Calculated properties

Calculations on N incorporated on the O sublattice (N_{O}) (site 2 of 4) in orthorhombic TaLaO4 (on 1 of 16 sublattice sites) with DFT (PBEsol) yield a unit-cell parameter a of 3.922 Å, a unit-cell edge length b of 14.69 Å, a c-axis lattice parameter of 5.604 Å, a mean distance between the dopant and its 2 nearest neighbours of 2.050 Å and a relative change in volume per atom of -0.440 %.
With DFT (PBE), we obtain for In2Ni (I4/mcm) a unit-cell parameter a of 6.456 Å, a c-axis lattice parameter of 5.497 Å, a crystal density of 8.360 g/cm^3, a mean nearest-neighbour (NN) spacing of 2.751 Å and a shortest interatomic distance of 2.748 Å.
Calculations on Mo incorporated on the Nb sublattice (Mo_{Nb}) in SbNbS4 (P3m1) (on 1 of 4 sublattice sites) with DFT (LDA) yield a mean density of states in a window of roughly ±0.4 eV centred on EF of 0.484 states/eV per atom.
Calculations on PtTe (R-3m) with DFT (PBEsol) yield a unit-cell parameter a of 3.957 Å, a c-axis lattice parameter of 19.89 Å, a crystal density of 11.92 g/cm^3, a mean nearest-neighbour (NN) spacing of 2.596 Å and a shortest interatomic distance of 2.596 Å. Experimentally, it has a = 3.958, c = 19.819 Å (295 K, powder X-ray diffraction).
Calculations on ZrSi3O8 (C2) with HSE06@PBE yield a theoretical largest energy gap near the Fermi level of 6.978 eV and a theoretical energy gap between occupied and unoccupied states of 6.978 eV.
Calculations on Si incorporated on the Al sublattice (Si_{Al}) (4-fold site) in Al4Ba (I4/mmm) (Si doping level: 5%) with DFT (PBEsol) yield a unit-cell parameter a of 4.531 Å, a c-axis lattice parameter of 11.10 Å, a mean distance between the dopant and its 4 nearest neighbours of 2.620 Å and a relative change in volume per atom of -0.581 %.
With RPBE, we obtain for Bi incorporated on the S sublattice (Bi_{S}) (next to 6 Pb) in SnPb2S2Te (P3m1) (on 1 of 8 sublattice sites) a theoretical largest energy gap near the Fermi level of 0.273 eV and a theoretical energy gap between occupied and unoccupied states of 0.000 eV.
Calculations on a 2D slab of Hf2Se3S with PET-OMAD-S (machine-learned potential) yield a mixing enthalpy ΔH_mix with respect to HfS2 and HfSe2 in the same 2D structure of -0.543 meV/atom.